Task: estimate the r²SCAN+U result for V2WO6 (P4_2/mnm, tetragonal).
Answer: largest atomic moment 1.51 μB, magnetisation 0.00 T and lead of parallel spins over the best other order -20 meV per magnetic atom
In the lab, it shows an ordered moment of 0.9 μB (for V, neutron powder diffraction).

Q: What does r2SCAN give for CuIrO4 (P2_1/c, monoclinic)?
A: The volume is 10 Å³ per atom.

Task: estimate the HSE06 result for vanadium monoxide (Cmcm, orthorhombic).
Answer: largest atomic moment 2.13 μB, magnetisation 0.00 T and lead of parallel spins over the best other order -459 meV per magnetic atom

Q: What does r2SCAN give for ZrMn2Be3 (P6/mmm, hexagonal)?
A: The largest atomic moment is 3.06 μB, the magnetisation is 0.00 T, the size of the spin polarisation at Fermi level is 0.00 % and the lead of parallel spins over the best other order is -138 meV per magnetic atom.

Q: What does r²SCAN+rVV10 give for MgNb2N4 (Ima2, orthorhombic)?
A: The density is 5.14 g/cm³, the energy above competing phases is 78 meV/atom and the cohesive energy is 6.11 eV/atom.

Task: estimate the r²SCAN+DMFT at 600 K with a fixed double counting result for AlTiMo3N6 (P6_322, hexagonal) (double counting: fixed, bands: r2scan, kelvin: 600).
Answer: magnetic ions' share of the states at the poorer edge of the gap by DMFT, taken as 0 if there is no gap or a wide band sets it 0.00 %

Task: estimate the r2SCAN result for ThFeSi (I4_1md, tetragonal).
Answer: spin polarisation of a current along its best direction 57 %, largest altermagnetic splitting 0.63 eV, mean altermagnetic splitting 0.117 eV and lead of the best altermagnetic order over the best other 46.6 meV per magnetic atom

Q: What does r2SCAN give for ThMn4C4(121) (I4/m, tetragonal)?
A: The surface energy is 1.7 J/m².